{"formula": "FeRu₃PtNi₃", "sg": "P4̄m2", "xc": "r2SCAN", "magnetization M [μB/atom]": 0.4}
{"formula": "Ga₄AlSb₅", "sg": "I4̄", "xc": "PBEsol", "atomic volume [Å³ per atom]": 29}
{"formula": "Ga₅PAs₃Sb", "sg": "R3m", "case": "on the lattice of In5PAs3Sb", "xc": "PBEsol", "avg. NN distance rNN [Å]": 2.608, "mean bond length between the Ga site and its 4 nearest neighbours [Å]": 2.657}
{"formula": "delta′-niobium mononitride", "sg": "P6₃/mmc", "case": "-2% biaxial strain in the (11-20) plane", "xc": "PBE", "perpendicular strain ε⊥ along the (112̄0) normal [%]": 1.349}
{"formula": "Ti₄GaC₂Bi", "sg": "P6̄m2", "case": "-0.75% uniaxial strain along [0001]", "xc": "PBE", "near-Fermi-level density of states (DOS, window half-width ≈ 0.2 eV) [states/eV per atom]": 0.480, "E_strained − E_unstrained [meV per atom]": 0.495, "tension-positive uniaxial stress [GPa]": -1.480}
{"formula": "zirconium monotelluride", "sg": "Fm3̄m", "xc": "MACE-MPA-0 (machine-learned potential)", "energy relative to the Pnma phase [meV per atom]": 375.2}
{"formula": "SnO", "sg": "Cmc21", "case": "at 1.5 GPa", "xc": "MACE-MPA-0+D3(BJ) (machine-learned potential)", "remark": "doubtful: it relaxed to a cell whose proportions differ from the given one's by over 8%", "atomic volume [Å³ per atom]": 17, "experiment": "SnO (Cmc21) at ambient pressure: volume 19.88 Å³/atom (diffraction)"}
{"formula": "Ge₃Si₅", "sg": "Cmm2", "case": "-1.6% uniaxial strain along [010]", "xc": "MACE-MPA-0 (machine-learned potential)", "lowest Γ-point phonon frequency excluding acoustic modes (imaginary reported as negative) [1/cm]": 104.7}
{"formula": "SnSrRu₂O₆", "sg": "Imm2", "xc": "SevenNet-0 (machine-learned potential)", "atomic volume [Å³ per atom]": 13}
{"formula": "tungsten digermanide", "sg": "I4/mmm", "case": "at 3 GPa", "xc": "PBEsol", "near-Fermi-level density of states (DOS, window half-width ≈ 0.2 eV) [states/eV per atom]": 0.271, "average band velocity magnitude at EF [10⁵ m/s]": 4.679}
{"formula": "TiSiO4", "sg": "P-3m1", "case": "at 4 GPa", "xc": "r2SCAN", "computed bandgap [eV]": 3.8}
{"formula": "CdVBi₂", "sg": "R3̄m", "xc": "LDA", "near-Fermi-level density of states (DOS, window half-width ≈ 0.2 eV) [states/eV per atom]": 0.698, "average band velocity magnitude at EF [10⁵ m/s]": 3.424}
{"formula": "lanthanum lutetium oxide", "sg": "C2/m", "case": "+1.5% uniaxial strain along [010]", "xc": "PBE", "first-shell Lu bond distance (max.) [Å]": 2.235, "mean ε_trans [%]": -0.483}
{"formula": "InGa3O6", "sg": "Cm", "case": "+3.6% biaxial strain in the (100) plane", "xc": "PBE", "remark": "doubtful", "harmonic mean of the directional hole effective masses [mₑ]": 0.602}
{"formula": "B₂NP", "sg": "Pmm2", "xc": "PBE+D3(BJ)", "ΔHf [eV per atom]": -0.2}
{"formula": "LaV5P3", "sg": "Cmcm", "xc": "PBE", "cell length a [Å]": 3.546, "cell parameter along the b axis [Å]": 12.86, "length of lattice vector c [Å]": 12.30}
{"formula": "Cd₅S₄Te", "sg": "I4̄m2", "xc": "vdW-DF-cx", "remark": "doubtful", "harmonic mean of the directional hole effective masses [mₑ]": 0.563}
{"formula": "Hf2ZrNbO8", "sg": "R3m", "case": "on the lattice of Hf2ZrGeO8", "xc": "r2SCAN", "remark": "doubtful", "near-Fermi-level density of states (DOS, window half-width ≈ 0.4 eV) [states/eV per atom]": 0.323}
{"formula": "tin(II) sulfide", "sg": "Pnma", "case": "-0.8% biaxial strain in the (010) plane", "xc": "SevenNet-0 (machine-learned potential)", "atomic volume [Å³ per atom]": 25, "experiment": "unstrained SnS (Pnma): volume 24.19 Å³/atom (diffraction)"}
{"formula": "TiAl", "sg": "P-6m2", "case": "+1% biaxial strain in the (0001) plane", "xc": "PET-OMat-S (machine-learned potential)", "E_strained − E_unstrained [meV per atom]": 2.028, "avg. in-plane stress (+ = tension) [GPa]": 1.831}
{"formula": "CaCdGeP₂", "sg": "P6₃mc", "case": "+1% uniaxial strain along [11-20]", "xc": "HSE06", "computed minimum direct band gap [eV]": 0.510}
{"formula": "AlGaP₂", "sg": "R3m", "xc": "PBEsol+D3(BJ)", "remark": "doubtful: it includes the strain energy of another functional's geometry", "energy relative to the P4̄m2 ordering [meV per atom]": -0.087}
{"formula": "Ni₃In₂Sb₂", "sg": "C2/m", "xc": "r2SCAN", "shortest Ni nearest-neighbour distance [Å]": 2.486, "first-shell Ni bond distance (max.) [Å]": 2.934}
{"formula": "NbMnCoAl", "sg": "F4̄3m", "xc": "r2SCAN", "atomic volume [Å³ per atom]": 13}